Simulation summary

Crystal & Symmetry & System & Functional & Remark & Result & measured \\
\hline
In4AlAsP4 & R3m & - & LDA & doubtful: the gap is so narrow that the bands may be inverted & hole effective mass m$_h$* harmonically averaged over directions 0.090 m₀ & - \\
rhombohedral BeCd$_3$S$_2$Se$_2$ & #160 & lattice fixed to that of BeZn$_3$S$_2$Se$_2$ & DD-r2SCANH & - & calculated electronic band gap 2.96 eV & - \\
tetragonal ZrPd$_5$Ga & #123 & - & SevenNet-0 (machine-learned potential) & - & bulk modulus 152 GPa & - \\
rhombohedral In$_5$N$_4$Sb & #160 & - & GAM & - & volume 19.8 Å³/atom & - \\
Zr2TaC2N & I4/mmm & - & BEEF-vdW & - & volume 12.2 Å³/atom & - \\
cubic Sn$_3$Pb$_5$ & #215 & - & LDA & - & near-Fermi-level density of states (DOS, window half-width ≈ 0.2 eV) 0.127 states/eV per atom & - \\
trigonal Ca$_2$SnSe$_3$ & #164 & - & MACE-MPA-0 (machine-learned potential) & without LO-TO splitting & highest phonon wavenumber at q = 0 (without LO–TO splitting) 244 1/cm & - \\
monoclinic Ru$_2$Ni$_3$ & #12 & - & PBEsol & - & volume 11.8 Å³/atom & - \\
trigonal TaNbInC & #164 & - & MS-PBEl & - & volume 15.6 Å³/atom & - \\
NbNiGe & F-43m & - & LDA & - & ΔH$_f$ -0.34 eV atom⁻¹ & - \\
orthorhombic MnRh & #51 & - & PBEsol & not the ground state; doubtful & calculated electronic band gap 0.00 eV & - \\
orthorhombic MgSc$_2$O$_4$ & #63 & - & AM05 & - & hole effective mass m$_h$* harmonically averaged over directions 1.053 m₀ & - \\
SiGe3Cl8 & Pm & - & rVV10 & - & bulk modulus 12 GPa & - \\
tetragonal MgZnCuInS$_4$ & #82 & strained +2.25% in shear between [001] and [110] & HSE06 & - & calculated electronic band gap 2.22 eV & - \\
monoclinic HfNbVN$_3$ & #8 & - & SCAN+rVV10 & - & calculated electronic band gap 0.00 eV & - \\
tetragonal Ba$_2$Sr$_2$Zn & #123 & - & PET-OMat-S (machine-learned potential) & without LO-TO splitting & highest phonon wavenumber at q = 0 (without LO–TO splitting) 139 1/cm & - \\
LaRuIn5 & P4/mmm & - & HSE06 & - & volume 24.1 Å³/atom & - \\
tetragonal Cu$_4$S$_3$O & #121 & under 5 GPa & TPSS & - & near-Fermi-level density of states (DOS, window half-width ≈ 0.2 eV) 0.415 states/eV per atom & - \\
monoclinic AgHg$_2$AlSe$_3$S & #8 & - & PET-OMat-S+D3(BJ) (machine-learned potential) & - & ΔH$_f$ -0.39 eV atom⁻¹ & - \\
W2SeS2Te & Cm & +1% uniaxial strain along [001] & r2SCAN+rVV10 & - & lowest optical phonon frequency at Γ (imaginary shown as negative) 20.29 1/cm & - \\
monoclinic Sr$_2$RuZnO$_6$ & #12 & - & HSE06 & - & net magnetization 0.20 μ_B/atom & - \\
orthorhombic MnAlF$_5$ & #71 & - & MACE-MPA-0 (machine-learned potential) & - & lowest optical phonon frequency at Γ (imaginary shown as negative) 64.79 1/cm & - \\
hexagonal Os$_2$B$_3$ & #194 & - & r2SCAN & - & bulk modulus 360 GPa & bulk modulus = 396 GPa (equation of state) \\
R-Nb$_2$O$_5$ & - & - & PET-OMat-S (machine-learned potential) & without LO-TO splitting & highest phonon wavenumber at q = 0 (without LO–TO splitting) 791 1/cm & highest zone-centre phonon = 995 cm⁻¹ (N, 298 K) \\
orthorhombic TaRuIrCu & #47 & - & r2SCAN & - & room-temperature resistivity 25.5 uOhm cm & - \\
rock-salt ZnO & - & -0.75% strain applied along the [001] axis & PBEsol & - & lowest optical phonon frequency at Γ (imaginary shown as negative) 224.7 1/cm; lattice thermal conductivity (κ$_{xx}$ + κ$_{yy}$ + κ$_{zz}$)/3 at 300 K 9.638 W m-1 K-1; κ$_{lat}$ ⊥ c at 300 K 9.308 W m-1 K-1; phonon thermal conductivity along the c-axis at 300 K 10.30 W m-1 K-1; direction-averaged lattice contribution to the thermal conductivity at 300 K with every element isotopically pure 9.767 W m-1 K-1 & unstrained ZnO (P63mc): thermal conductivity = 54 W/(m K) (single crystal, along c, 300 K); unstrained ZnO (hexagonal, P63mc): thermal conductivity = 54 W/(m K) (300 K, mean over crystal axes); unstrained ZnO (wurtzite, P63mc): thermal conductivity = 60 W/(m K) (in the basal plane) \\
monoclinic Ti$_3$Se$_2$S$_4$ & #12 & under 2 GPa & LDA & - & near-Fermi-level density of states (DOS, window half-width ≈ 0.2 eV) 0.260 states/eV per atom & - \\
tetragonal SrMgZnGa$_2$ & #119 & under 4 GPa & r2SCAN+D3(BJ) & - & volume 20.1 Å³/atom & - \\
2H-Ag & - & - & SCAN+rVV10 & - & near-Fermi-level density of states (DOS, window half-width ≈ 0.4 eV) 0.279 states/eV per atom & - \\
tetragonal InGa$_2$AlAs$_4$ & #82 & - & LDA & - & calculated electronic band gap 0.38 eV & - \\
tetragonal BeO & #136 & - & PET-OMAD-S (machine-learned potential) & - & C44 120.8 GPa; Voigt-Reuss-Hill Poisson ratio ν$_{VRH}$ 0.257; aggregate compressional wave velocity V$_P$ 11.01 km/s; polycrystalline transverse sound velocity 6.297 km/s; Debye characteristic temperature from elastic data 1081 K & BeO (P63mc): longitudinal speed of sound = 11720 m/s (ceramic, 99.5% pure, density 2.86 g/cm3, acoustic microscopy pulse echo), transverse speed of sound = 7059 m/s (ceramic, 99.5% pure, density 2.86 g/cm3, goniometric acoustic velocity); BeO (hexagonal, P63mc): Poisson's ratio = 0.26 (ceramic, 99.5% pure), Debye temperature = 1260 K \\
rhombohedral ordered In$_{0.2}$Ga$_{0.8}$N & #160 & - & PBEsol & - & ΔH$_f$ -0.41 eV atom⁻¹ & - \\